Calculated properties

Compound & Symmetry & System & Theory & Average volume per atom [Å3/atom] & experiment \\
\hline
MgKF$_3$ fluoroperovskite & - & - & RPBE & 14 & volume 12.67 Å³/atom (diffraction) \\
ordered Mg$_{0.2}$Zn$_{0.8}$O & I-4 & +2% (001) biaxial strain & GGA-PBEsol & 12 & - \\
Mo$_2$TaN$_3$ & P6$_3$/mmc & - & GGA-PBEsol & 10 & - \\
Ga$_4$PN$_3$ & P-43m & at a pressure of 10 GPa & LDA & 12 & - \\
CdPbS$_2$ & P4/mmm & - & r²SCAN & 24 & - \\
FeTiLa$_2$O$_6$ & Fm-3m & - & GGA-PBEsol & 12 & - \\
L12 FeNi$_3$ & - & - & LDA & 10 & volume 11.14 Å³/atom (diffraction) \\
AlTi$_6$SiC$_4$ & P-6m2 & - & GGA-PBEsol & 12 & - \\